Computed values

In2Ga2PAs3 (space group P3m1), uniaxial strain ε = +1.2% along [0001]
functional: r²SCAN
V/N: 25 A^3/atom

Sc2O2S (space group P-3m1)
functional: AM05
V/N: 13 A^3/atom
experimental value: Sc2O2S (P63/mmc): volume = 13.43 Å³/atom (diffraction)

MoSi2 (space group P4/mmm)
functional: r2SCAN+SOC
remark: doubtful
avg. Fermi velocity vF: 6.530 10⁵ m/s

MnPb2 (space group I4/mcm), shear strain of +1.5% between the [110] and [001] directions
functional: DFT-LDA
net magnetic moment μ: 0.0 μB/atom

CsHS3 (space group P21)
functional: GGA-PBEsol
minimum optical phonon frequency ω_min at the Γ point (imaginary modes negative): 20.37 cm⁻¹
average ε∞: 3.893
directionally averaged long-wavelength refractive index: 1.973

MgCd2HgSe4 (space group I-42m), (001)-plane biaxial strain: -1.2%
functional: HSE
remark: without LO-TO splitting
highest Γ-point phonon frequency: 285 cm⁻¹

YNbO4 (space group P2/c)
functional: r²SCAN
E_f: -3.5 eV per atom

TiCr5 (space group C2/m), (010)-plane biaxial strain: -2.4%
functional: r²SCAN
longest Ti bond length in the first coordination shell: 2.853 angstrom
relative change in the (010) interplanar spacing: 2.675 %

Co2Si (space group P-62m), using the Pd2Si cell parameters
functional: LDA+SOC
calculated bandgap: 0.0 eV
experimental value: unstrained Co2Si (Pnma): band gap = 0 eV (metallic, no gap)

KTlSeS (space group Ima2), uniaxial strain ε = +2.25% along [010]
functional: HSE
calculated bandgap: 2.1 eV

LuTaO4 (space group P2/c), uniaxial strain ε = +0.8% along [010]
functional: HSE
remark: without LO-TO splitting
highest Γ-point phonon frequency: 831 cm⁻¹

Li7TaO6 (space group R3), (11-20)-plane biaxial strain: -0.75%
functional: GGA-PBEsol
remark: without LO-TO splitting
highest Γ-point phonon frequency: 747 cm⁻¹

MgNbVO2F8 (space group Cm)
functional: r2SCAN+D3(BJ)
Γ-point frequency of the computational cell's topmost phonon branch: 1123 cm⁻¹
alloy formation enthalpy from the C2/m parent compounds MgV2O2F8 and MgNb2O2F8: 2.683 meV atom⁻¹

PtAg5 (space group P-6m2)
functional: EAM (force field)
V/N: 17 A^3/atom

MgSc2ZrO (space group P4/mmm)
functional: HSE
near-Fermi-level density of states (DOS, window half-width ≈ 0.2 eV): 0.540 states/eV per atom
arithmetic mean of the Voigt and Reuss shear moduli: 60.54 GPa
Hill Young's modulus EH: 151.6 GPa
elastic constant C11: 160.2 GPa
elastic constant C12: 78.44 GPa
elastic constant C13: 66.86 GPa

TiPtSi (space group P6_3mc)
functional: RPA@r2SCAN
relative energy vs. the F-43m polymorph: 23.52 meV atom⁻¹

Ti4C3 (space group C2/m), using the V4C3 cell parameters
functional: r²SCAN
electrical resistivity at 300 K: 15 μΩ cm

RbSrRhF6 (space group P312)
functional: HSE
E_f: -2.8 eV per atom

NaZr2BiTe2 (space group R-3m)
functional: HISS
near-Fermi-level density of states (DOS, window half-width ≈ 0.2 eV): 0.289 states/eV per atom

Cu2HgSnSe3Te (space group Cm), (010)-plane biaxial strain: -1%
functional: r²SCAN
a: 8.356 angstrom
unit cell dimension b: 8.504 angstrom
lattice parameter c: 7.114 angstrom
density: 6.539 g/cc
mean NN distance: 2.486 angstrom
shortest bond length from Se to its first coordination sphere: 2.402 angstrom

Au3C (space group R-3m)
functional: r2SCAN+rVV10
calculated bandgap: 0.0 eV

BaAg2SnS4 (space group I222), uniaxial strain ε = -1.2% along [010]
functional: r²SCAN
remark: without LO-TO splitting
highest Γ-point phonon frequency: 350 cm⁻¹

Cu2MnSiSe4 (space group I-42m)
functional: PET-OMat-S+D3(BJ) (machine-learned potential)
elastic constant C44: 33.44 GPa
VRH Poisson's ratio: 0.346
polycrystalline longitudinal sound velocity: 4.510 km/s
polycrystalline transverse sound velocity: 2.188 km/s
elastic Debye temperature θD: 264.8 K

RbAgSeTe2 (space group C2/c)
functional: r²SCAN
remark: without LO-TO splitting
highest Γ-point phonon frequency: 165 cm⁻¹